Q: What does r²SCAN50 give for cubic CdO2 (space group Pa-3)?
A: The calculated bandgap is 6.7 eV.

Q: What does HSE06 give for Cu2ZnSnS2Se2 (space group Fmm2)?
A: The calculated bandgap is 0.9 eV.

Task: estimate the PBEsol result for BaAgGaSn2 (space group I-4m2).
Answer: calculated bandgap 0.0 eV

Q: What does GW (G₀W₀@PBE) give for YAlAs2 (space group P3m1)?
A: The calculated bandgap is 1.5 eV.

Q: What does rev-vdW-DF2 give for ordered GaSe0.75S0.25 (space group P63mc) (+1.2% biaxial strain in the (0001) plane)?
A: The calculated bandgap is 0.7 eV.

Q: What does DD-RSH-CAM give for GaAl3As3Sb (space group Cm)?
A: The calculated bandgap is 1.6 eV.

Q: What does HSE06 give for KAuSe2 (space group P4/mbm)?
A: The calculated bandgap is 1.7 eV.

Q: What does HSE06 give for B2AsP (space group Cm)?
A: The calculated bandgap is 1.8 eV.

Task: estimate the DD-r²SCANH result for ordered Mg0.25Cd0.25Zn0.5Te0.25Se0.75 (space group Cm) (+0.75% shear strain between [010] and [001]).
Answer: calculated bandgap 2.6 eV

Task: estimate the HSEsol+SOC result for SrCaZrPbO6 (space group R3) (+1.6% uniaxial strain along [1-100]).
Answer: calculated bandgap 3.8 eV

Q: What does r²SCAN+D3(BJ) give for ordered RbCuSe0.5Te0.5 (space group P-6m2) (remark: doubtful: the gap is so narrow that the bands may be crossed or inverted)?
A: The calculated bandgap is 0.1 eV.

Task: estimate the HSEsol result for PdZnAs (space group F-43m).
Answer: calculated bandgap 0.0 eV

Task: estimate the AM05 result for tetragonal Zr2Fe.
Answer: calculated bandgap 0.0 eV
Experimentally, it has a band gap of 0 eV (a metal, no gap).

Q: What does HSE06 give for antifluorite lithia (+3% uniaxial strain along [001])?
A: The calculated bandgap is 6.5 eV.
Experiment gives unstrained Li2O (Fm-3m) a band gap of 8.0 eV (single crystal).

Q: What does HSE06 give for Ge2As2Te5 (space group P-3m1)?
A: The calculated bandgap is 0.5 eV.

Task: estimate the HSE06 result for AgSbO2 (space group Pnma).
Answer: calculated bandgap 2.1 eV